First-principles data

| formula | space group | functional | volume [Å³ per atom] | lab value |
|---|---|---|---|---|
| Nb<sub>5</sub>Mn | P4/mmm, No. 123 | MACE-MPA-0 (machine-learned potential) | 17.0 | - |
| MnFe4 | P-1 | MACE-MPA-0 (machine-learned potential) | 11.5 | - |
| Zr<sub>2</sub>Ge | P-62m, No. 189 | SevenNet-l3i5 (machine-learned potential) | 20.5 | - |
| vacancy-ordered double perovskite Rb2TiCl6 | Fm-3m | DFT (PBEsol) | 26.7 | volume 27.13 Å³/atom (diffraction) |
| Ca<sub>2</sub>IrZn<sub>6</sub> | P-3m1, No. 164 | r2SCAN meta-GGA | 17.7 | - |
| L21 VNi<sub>2</sub>Ga | - | DFT (PBEsol) | 11.7 | volume 12.23 Å³/atom (diffraction) |
| ZrAu<sub>2</sub>Ga | Fm-3m, No. 225 | r²SCAN+SOC | 18.0 | - |
| Ca<sub>2</sub>SF<sub>2</sub> | P-3m1, No. 164 | r2SCAN meta-GGA | 17.3 | - |
| CsBrCl<sub>2</sub> (cesium bromodichloride) | P6<sub>3</sub>/mmc, No. 194 | r2SCAN meta-GGA | 51.2 | - |
| Pd8Sn3 | C2/m | r2SCAN meta-GGA | 16.2 | - |
| Rh<sub>2</sub>Ni<sub>2</sub>AsP | P4mm, No. 99 | HSE06 hybrid DFT | 12.2 | - |
| Ba2CuAgAs2 | No. 38 | HSE06 hybrid DFT | 31.4 | - |
| InSbS<sub>2</sub> | R-3m, No. 166 | MACE-MPA-0 (machine-learned potential) | 25.5 | - |
| BaMgAu<sub>2</sub>Zn | I-4m2, No. 119 | DFT (PBEsol) | 23.1 | - |
| W<sub>4</sub>Mo<sub>2</sub>C<sub>3</sub> | Cm, No. 8 | r2SCAN meta-GGA | 12.5 | - |
| Rh<sub>2</sub>AgCu<sub>3</sub> | P4/mmm, No. 123 | SevenNet-0 (machine-learned potential) | 13.8 | - |
| Pb<sub>2</sub>TeSe | Pmma, No. 51 | r²SCAN-L | 33.0 | - |
| Ti<sub>3</sub>TaN | Pm-3m, No. 221 | r2SCAN meta-GGA | 14.4 | - |
| Ca<sub>3</sub>Sn | P6<sub>3</sub>/m, No. 176 | r2SCAN meta-GGA | 31.6 | - |
| Ag<sub>6</sub>CuPt<sub>7</sub> | Amm2, No. 38 | r2SCAN meta-GGA | 15.8 | - |
| Cu<sub>3</sub>Au<sub>5</sub>In | Cm, No. 8 | PET-MAD-S 1.6 (machine-learned potential) | 16.1 | - |
| LaInO<sub>3</sub> (lanthanum indium oxide) | Imma, No. 74 | HSE06 hybrid DFT | 14.1 | LaInO3 (Pnma): volume 13.97 Å³/atom (295 K, diffraction) |
| Sc<sub>2</sub>Rh<sub>4</sub>ZnGe | C2/m, No. 12 | HSE06 hybrid DFT | 14.7 | - |
| Pt3Ir2Al | Cmmm | MACE-MPA-0 (machine-learned potential) | 14.9 | - |
| SrHgO2 | R-3m | SG4 | 20.2 | SrHgO2 (P3221): volume 20.14 Å³/atom (diffraction) |
| AlYO<sub>3</sub> | C2/m, No. 12 | r2SCAN meta-GGA | 12.4 | AlYO3 (P63/mmc): volume 12.34 Å³/atom (diffraction) |
| Ti<sub>4</sub>HfGe<sub>3</sub> | I4/mcm, No. 140 | PET-OMat-S (machine-learned potential) | 16.8 | - |
| MoSi<sub>3</sub>C<sub>4</sub> | Fmm2, No. 42 | DFT (PBEsol) | 11.1 | - |
| SrNi<sub>4</sub>In<sub>2</sub> | I4/mcm, No. 140 | MACE-MPA-0 (machine-learned potential) | 17.8 | - |
| TaMo<sub>3</sub> | Immm, No. 71 | HSE06 hybrid DFT | 15.9 | - |
| Au4As4Se3S | P1 | rev-vdW-DF2 | 23.2 | - |
| La<sub>6</sub>CuSe<sub>5</sub> | C2/m, No. 12 | r²SCAN+D4 | 28.3 | - |